## (10-10) Au₂MgY surface (P6₃/mmc), 4.0 Å slab
LDA results
work function Φ: 3.43 eV

## Hf2V3Co (R-3m), neutral Hf-on-V antisite, 24-atom cell
rev-vdW-DF2 results
DOS within ~0.4 eV of E_F: 1.039 states/eV per atom

## GaScY, (100) thin film, thickness ≈ 8 Å, indices referred to the ordered cell, Al substituted for the outermost Ga
PBEsol results
mean NN distance: 2.860 Å
thickness between the outermost atoms: 7.032 Å
nearest-neighbour distance from a substitution site to the rest of the slab: 2.740 Å

## CuNiSrZn (R3m), Al_Zn, 1 in every 8 substituted
r²SCAN results
DOS within ~0.4 eV of E_F: 0.482 states/eV per atom

## (1 1 0) Cu₂Sc₂Sn surface (Cmmm), 15.8 Å slab
PBEsol results
DOS within ~0.2 eV of E_F: 0.805 states/eV per atom

## IrSrZn₂ (R-3m)
MS-B86bl results
remark: doubtful: it includes the strain energy of another functional's geometry
formation energy from the elements: -0.22 eV/atom

## InGa3PAs3 (Pmm2), neutral P vacancy, 32-atom cell
Hartree-Fock results
remark: doubtful
calculated widest gap in the density of states around E_F: 3.835 eV

## InPt₃ (C2/m), Hᵢ×, 32-site supercell
r2SCAN-L results
DOS within ~0.4 eV of E_F: 0.571 states/eV per atom

## IrNb (P4/mmm), Al_Nb, 25% Al substitution
optB88-vdW results
DOS within ~0.4 eV of E_F: 0.707 states/eV per atom

## (0 0 1) P₄V surface (C2/c), 10.8 Å slab
PET-MAD-S 1.6 (machine-learned potential) results
surface formation energy: 0.95 J/m²

## GaS (Cm)
r2SCAN+D3(BJ) results
atomic volume: 21.5 Å3/atom
measured: GaS (P63/mmc): volume = 21.57 Å³/atom (diffraction)

## MgCo4Sn6 (I-42m), (001) surface, 14.0 Å film
r²SCAN results
DOS within ~0.2 eV of E_F: 0.532 states/eV per atom

## As₂Ge₂Sr, V_As× in a sheet, 35-site supercell
r²SCAN results
thickness between the outermost atoms: 6.758 Å
mean radial shift ⟨Δr⟩ of the defect's first neighbours (negative if inward): -0.566 Å
maximum host-atom displacement: 0.594 Å

## C₄MoTaZr₂ (P1)
LDA results
DOS within ~0.4 eV of E_F: 0.374 states/eV per atom

## (10-11) CaO₃Ti surface (R-3), 8.7 Å slab
HSE06 results
calculated electronic band gap: 4.89 eV
measured: bulk CaO3Ti (orthorhombic, Pnma): band gap = 3.6 eV

## (1 1 0) Pb₇S₅Se₂ surface (P-1), 8.2 Å slab
HISS results
calculated direct band gap: 1.937 eV